Q: What does MACE-MPA-0+D3(BJ) (machine-learned potential) give for Ga4PAs2Sb in #156?
A: The lowest optical-branch frequency at the BZ center (negative for an imaginary mode) is 44.32 1/cm.

Q: What does MACE-MPA-0+D3(BJ) (machine-learned potential) give for titanium orthosilicate in #216?
A: The lowest optical-branch frequency at the BZ center (negative for an imaginary mode) is -76.32 1/cm.

Q: What does SevenNet-0 (machine-learned potential) give for Ta2S5 in #65?
A: The lowest optical-branch frequency at the BZ center (negative for an imaginary mode) is -128.2 1/cm.

Task: estimate the PET-OMat-S (machine-learned potential) result for TaVSe5 in #107.
Answer: lowest optical-branch frequency at the BZ center (negative for an imaginary mode) -75.27 1/cm

Q: What does DFT (PBE) give for tetragonal zirconia?
A: The lowest optical-branch frequency at the BZ center (negative for an imaginary mode) is 73.33 1/cm, the relative permittivity εr (electronic contribution, averaged over directions) is 5.471, the orientationally averaged refractive index in the long-wavelength limit is 2.339 and the optical anisotropy Δn (ne − no) is -0.160.
Experiment gives it an electronic permittivity of 4.9 (tetragonal, average over directions). Experiment gives ZrO2 (baddeleyite, P21/c) a size of the birefringence of 0.07 (greatest minus least index). Experiment gives ZrO2 (tetragonal, P42/nmc) a refractive index of 2.05 (film, visible region, approximate).

Task: estimate the DFT (PBEsol) result for cubic rhenium trioxide in #221 (+1.5% (110) biaxial strain, out-of-plane dimension fixed).
Answer: lowest optical-branch frequency at the BZ center (negative for an imaginary mode) 331.7 1/cm

Q: What does DFT (PBEsol) give for Re2Pb in #139?
A: The lowest optical-branch frequency at the BZ center (negative for an imaginary mode) is 25.40 1/cm.

Q: What does DFT (PBEsol) give for a two-dimensional crystal of bismuth sulfide?
A: The lowest optical-branch frequency at the BZ center (negative for an imaginary mode) is 42.40 1/cm.

Task: estimate the r2SCAN meta-GGA result for a two-dimensional crystal of cadmium iodide.
Answer: lowest optical-branch frequency at the BZ center (negative for an imaginary mode) 49.53 1/cm

Task: estimate the DFT (PBEsol) result for C16 Zr2Rh.
Answer: lowest optical-branch frequency at the BZ center (negative for an imaginary mode) 89.92 1/cm

Task: estimate the PET-OMat-S (machine-learned potential) result for fluorite-type Al2Cu (at 20 GPa).
Answer: lowest optical-branch frequency at the BZ center (negative for an imaginary mode) 327.4 1/cm

Task: estimate the DFT (PBE) result for calcium orthogermanate in #55.
Answer: lowest optical-branch frequency at the BZ center (negative for an imaginary mode) 35.79 1/cm

Task: estimate the revPBE+D3 result for cuprous oxide in #224 (-1.2% (111) biaxial strain).
Answer: lowest optical-branch frequency at the BZ center (negative for an imaginary mode) 39.70 1/cm

Q: What does r2SCAN meta-GGA give for Hf2ZrTiO8 in #21 (+1.5% (001) biaxial strain, out-of-plane dimension fixed)?
A: The lowest optical-branch frequency at the BZ center (negative for an imaginary mode) is 108.2 1/cm.

Q: What does GFN1-xTB (tight binding) give for hcp rhodium in #194 (uniaxial [11-20] strain of +1.6%)?
A: The lowest optical-branch frequency at the BZ center (negative for an imaginary mode) is 93.34 1/cm.

Task: estimate the MACE-MPA-0 (machine-learned potential) result for Cd3Hg2Te5 in R3m.
Answer: lowest optical-branch frequency at the BZ center (negative for an imaginary mode) 17.67 1/cm

Q: What does DFT (PBE) give for NaFeAs in P4/nmm (remark: doubtful)?
A: The lowest optical-branch frequency at the BZ center (negative for an imaginary mode) is 139.0 1/cm.

Task: estimate the r2SCAN meta-GGA result for magnesium hafnate in #221.
Answer: lowest optical-branch frequency at the BZ center (negative for an imaginary mode) -262.2 1/cm

Q: What does MACE-MPA-0 (machine-learned potential) give for Pd5Co3Ni2 in #65?
A: The lowest optical-branch frequency at the BZ center (negative for an imaginary mode) is 91.50 1/cm.

Q: What does CHGNet 0.3.0 (machine-learned potential) give for RhPt2 in #164 (+2.25% (0001) biaxial strain, out-of-plane dimension fixed)?
A: The lowest optical-branch frequency at the BZ center (negative for an imaginary mode) is 29.39 1/cm.

Task: estimate the PET-MAD-S 1.6+D3(BJ) (machine-learned potential) result for KLiAu2S2 in #38.
Answer: lowest optical-branch frequency at the BZ center (negative for an imaginary mode) -155.7 1/cm

Q: What does DFT (PBE) give for tetragonal silicon disulfide (-4.5% strain along [100], no Poisson relaxation)?
A: The lowest optical-branch frequency at the BZ center (negative for an imaginary mode) is 116.8 1/cm.

Q: What does MACE-MPA-0 (machine-learned potential) give for Mo3CrN4 in #164?
A: The lowest optical-branch frequency at the BZ center (negative for an imaginary mode) is 106.5 1/cm.

Q: What does DFT (PBE) give for PZT 50/50 in #123?
A: The lowest optical-branch frequency at the BZ center (negative for an imaginary mode) is -231.9 1/cm, the relative permittivity εr (electronic contribution, averaged over directions) is 7.492 and the orientationally averaged refractive index in the long-wavelength limit is 2.737.
When PbZr0.5Ti0.5O3 (alloy, P4mm) is measured, the refractive index is 2.54 (film, ellipsometry at 633 nm). When PbZr0.5Ti0.5O3 (perovskite, P4mm) is measured, the electronic permittivity is 5.64 (film, spectroscopic ellipsometry).